Calculated properties

Crystal; Symmetry; System; Method; Remark; Result; lab value
monoclinic C₈H₁₀; P2₁/c, no. 14; under 3 GPa; HSE06+D3; -; calculated minimum direct band gap 5.079 eV; -
Mg3HgZn3S7; R3m; -; HSE06 hybrid DFT; -; calculated minimum direct band gap 2.271 eV; -
trigonal CdZnS₂; P3m1, no. 156; -; DFT-LDA; -; calculated minimum direct band gap 1.453 eV; -
orthorhombic Ba₂BiTaO₆; Pmm2, no. 25; -3% strain along the [010] axis, no transverse cell relaxation; vdW-DF-C09; -; calculated minimum direct band gap 2.259 eV; Ba2BiTaO6 (R-3): band gap 3.2 eV (film, 40 nm, optical absorption)
monoclinic C₆H₄Br₂O₂S; Pc, no. 7; under biaxial strain of +1% in the (001) plane; r2SCAN+D3(BJ); -; calculated minimum direct band gap 3.350 eV; -
orthorhombic KTlAu₂I₄; I222, no. 23; -3.6% biaxial (010) strain at constant perpendicular cell length; HSE06 hybrid DFT; -; "calculated minimum direct band gap 3.454 eV; hole effective mass (harmonic mean over directions) 1.442 m₀; E_strain 6.242 meV per atom; average in-plane normal stress (+ tensile, − compressive) -0.764 GPa"; -
LaPS; Pnma; +3% uniaxial strain along [100]; r2SCANh; -; calculated minimum direct band gap 1.267 eV; -
InBPSb; P3m1; -; LDA+SOC; doubtful: the gap is so narrow that the bands may be crossed or inverted; calculated minimum direct band gap 0.328 eV; -